{"formula": "double perovskite Sr2InNbO6", "sg": "P2_1/c", "xc": "r²SCANh", "ΔE_f [eV atom⁻¹]": -2.9}
{"formula": "Mg3Al2Si3O12", "sg": "Ia-3d", "xc": "RPBE", "remark": "the highest of several", "longitudinal optical phonon frequency at the Γ point [cm-1]": 989}
{"formula": "cubanite (CuFe2S3)", "sg": "Pnma", "xc": "r²SCAN0", "ΔE_f [eV atom⁻¹]": -0.8}
{"formula": "monoclinic Rb4Ge(P2S6)2", "sg": "C2/c", "case": "at the r2SCAN+rVV10 geometry", "xc": "G0W0 from r²SCAN", "calculated smallest direct gap [eV]": 4.03}
{"formula": "langbeinite-type Tl2Cd2(SO4)3", "xc": "optB88-vdW", "polycrystalline shear modulus G [GPa]": 19.9, "polycrystalline Young's modulus E [GPa]": 49.7, "isotropic Poisson ratio ν": 0.248, "elastic stiffness constant C11 [GPa]": 62.7, "elastic stiffness constant C12 [GPa]": 18.0, "elastic stiffness constant C13 [GPa]": 18.0, "lab value": "C11 = 78 GPa (I (cubic), single crystal, Brillouin scattering), C12 = 30.6 GPa (I (cubic), single crystal, Brillouin scattering)"}
{"formula": "orthorhombic Ba2SiO4", "xc": "r2SCAN", "ΔE_f [eV atom⁻¹]": -3.2, "lab value": "formation enthalpy = -2287.8 kJ/mol (298 K)"}
{"formula": "CsPbI2Br", "sg": "Pnma", "xc": "revPBE+D3", "average volume per atom [Å^3/atom]": 46, "lab value": "CsPbI2Br (P21/m): volume = 48.16 Å³/atom (295 K, diffraction)"}
{"formula": "triclinic NbI5", "sg": "P-1", "case": "at the r2SCAN+rVV10 geometry", "xc": "B3LYP", "remark": "it relaxed far from the starting structure", "calculated smallest direct gap [eV]": 1.79}
{"formula": "Ni3Sn-type LaAl3", "sg": "P6_3/mmc", "xc": "revPBE", "ΔE_f [eV atom⁻¹]": -0.4, "lab value": "formation enthalpy = -0.456 eV/atom (powder, direct calorimetry)"}
{"formula": "tetragonal Be4B", "sg": "P4/nmm", "xc": "r2SCAN", "ΔE_f [eV atom⁻¹]": 0.0, "lab value": "formation enthalpy = -18.8 kcal/mol (298 K)"}
{"formula": "TiNi austenite", "xc": "BLYP", "K_0 [GPa]": 146, "lab value": "bulk modulus = 140 GPa (B2)"}
{"formula": "monoclinic BaIn2O4", "sg": "P2_1/c", "xc": "RPBE", "ΔE_f [eV atom⁻¹]": -1.7}
{"formula": "Na3Sn2ClF6", "sg": "R-3c", "xc": "PBE", "ΔE_f [eV atom⁻¹]": -2.4}
{"formula": "monoclinic MoF5", "sg": "C2/m", "xc": "r2SCAN", "net spin moment [μB per atom]": 0.0}
{"formula": "Ba2TbNbO6", "sg": "I4/m", "xc": "PBE+D3", "ΔE_f [eV atom⁻¹]": -3.2}
{"formula": "Cr3C2", "sg": "Pnma", "xc": "PBE+D3", "elastic stiffness constant C33 [GPa]": 531, "elastic stiffness constant C44 [GPa]": 250, "elastic stiffness constant C66 [GPa]": 261}
{"formula": "orthorhombic CsYZnSe3", "sg": "Cmcm", "xc": "r²SCANh", "ΔE_f [eV atom⁻¹]": -1.7}
{"formula": "body-centered cubic Ta", "xc": "B3LYP", "Debye characteristic temperature [K]": 258, "lab value": "Debye temperature = 230 K (calorimetric, low temperature)"}
{"formula": "alpha-Zn3P2", "xc": "LDA", "average volume per atom [Å^3/atom]": 17, "lab value": "volume = 18.59 Å³/atom (diffraction)"}
{"formula": "orthorhombic HgCl2", "sg": "Pnma", "xc": "r²SCAN+D3", "ΔE_f [eV atom⁻¹]": -0.8, "lab value": "formation enthalpy = -224 kJ/mol, or -0.774 eV/atom (298 K)"}
{"formula": "MnP-type PtSi", "xc": "RPBE", "a [Å]": 5.684, "length of lattice vector b [Å]": 3.650, "c-axis length [Å]": 6.021, "lab value": "a = 5.93 Å (oP8, on the paper's own axes)"}
{"formula": "MAX-phase Cr2AlC", "xc": "HSE06+D3", "net spin moment [μB per atom]": 0.1}
{"formula": "cubic Ba4Ag3Ge20", "sg": "Pm-3n", "xc": "r²SCANh", "a [Å]": 10.861, "lab value": "a = 10.84 Å (diffraction)"}
{"formula": "A15 V3Si", "sg": "Pm-3n", "xc": "optB88-vdW", "a [Å]": 4.694, "lab value": "a = 4.738 Å (A15, polycrystal, Si-poor V3Si, sample contains parasitic second phase, powder x-ray diffraction)"}